intermetallic MnCo (Pm-3m), (110)-oriented surface | r2SCAN meta-GGA | surface formation energy: 2.44 J m⁻²
ZrGeTe (P4/nmm) | DFT (PBEsol) | average volume per atom: 21.1 A^3/atom [expt.: volume = 21.42 Å³/atom (diffraction)]
intermetallic YScZn (Pnma) | r2SCAN meta-GGA | average volume per atom: 23.1 A^3/atom
DyVO4 (dysprosium vanadium oxide) (I4_1/amd) | G₀W₀@r²SCAN (remark: 4f levels left out) | calculated electronic energy gap E_g in the G0W0 approximation: 5.21 eV [expt.: band gap = 3.65 eV (powder, diffuse reflectance)]
KBa7Sr8O16 (potassium barium strontium oxide) (C2/m) | r²SCAN0 | E_form: -2.68 eV atom⁻¹
akimotoite (MgSiO3) (R-3), neutral vacancy on the Si sublattice | r2SCAN meta-GGA | change in net spin moment caused by a single vacancy: 0.00 μ_B
intermetallic Sr2Ag5In3 (Ibam) | r2SCAN meta-GGA | average volume per atom: 24.8 A^3/atom
BeCN2 (I-4m2) | r2SCAN meta-GGA | bulk modulus B_0: 126 GPa
LaSc11Al12N24 (Pm) | HSE06 hybrid DFT | net spin moment: 0.00 μ_B/atom
Sr3Al2Si2 (strontium aluminum silicide) (Immm), (001)-oriented surface | r2SCAN meta-GGA (remark: on (001), next to Si and Sr) | r2SCAN activation energy for H2 dissociation from the gas phase: 0.185 eV | E_ads(dissociated H2, adjacent fragments, r2SCAN): -0.18 eV | r2SCAN transition-state energy for H2 dissociation: 0.18 eV
Zr6O2N (Pnnm), (011)-oriented surface | r2SCAN meta-GGA | surface formation energy: 1.73 J m⁻²
Si53B (F-43m) | HSE06 hybrid DFT | calculated E_g: 0.00 eV
HgCd3Se4 (P-43m) | HSE06+D3 | average volume per atom: 27.8 A^3/atom
MgSbF5 (Pnma) | HSE06 hybrid DFT | E_form: -2.87 eV atom⁻¹
HgRh2S4 (Fd-3m) | evGW0 from r²SCAN | E_g^dir (evGW₀): 1.46 eV
MnCr2O4 (manganese chromium oxide) (Fd-3m) | r²SCAN, by a search for non-collinear orders | M_tot (noncollinear): 0.20 μB per formula unit
Ge7RuF32 (I-43m) | optB86b-vdW | average volume per atom: 15.8 A^3/atom
Fe4AlGe (P3m1), no spin | r2SCAN meta-GGA | bulk modulus B_0: 240 GPa
MgTi3Co4 (R-3m), (11-20) surface | RPBE | non-dissociative N2 adsorption energy with the RPBE functional: -1.05 eV
α-ThSi2-type LaGe2 (I4_1/amd), (105)-oriented surface | r2SCAN meta-GGA (remark: on (105), N next to La, H to Ge and La) | r2SCAN E_act for NH3_ads dissociation: 1.39 eV | r2SCAN activation energy for NH3 dissociation from the gas phase: 0.46 eV | E_ads(dissociated NH3, adjacent fragments, r2SCAN): -0.44 eV | r2SCAN transition-state energy for NH3 dissociation: 0.458 eV
CdCu2GeSeS3 (Cm) | HSE06 hybrid DFT | E_form: -0.52 eV atom⁻¹
Ba4AgAuO6 (barium silver gold oxide) (Cmcm) | r2SCAN meta-GGA | high-frequency dielectric constant ε_∞ (r2SCAN): 4.96
AlZn2O2N (Cmc2_1), (100)-oriented surface | r²SCAN+rVV10 | semi-local DFT electron affinity (EA): 3.67 eV | E_vac − E_VBM (semilocal DFT): 5.94 eV
Rb2LiGaF6 (R-3m), (01-12) surface | HSE06, as a correction to r²SCAN | depth of the HSE06 conduction band minimum below the vacuum level: -0.32 eV | HSE06 ionisation potential (IP) for the lowest-energy facet: 8.58 eV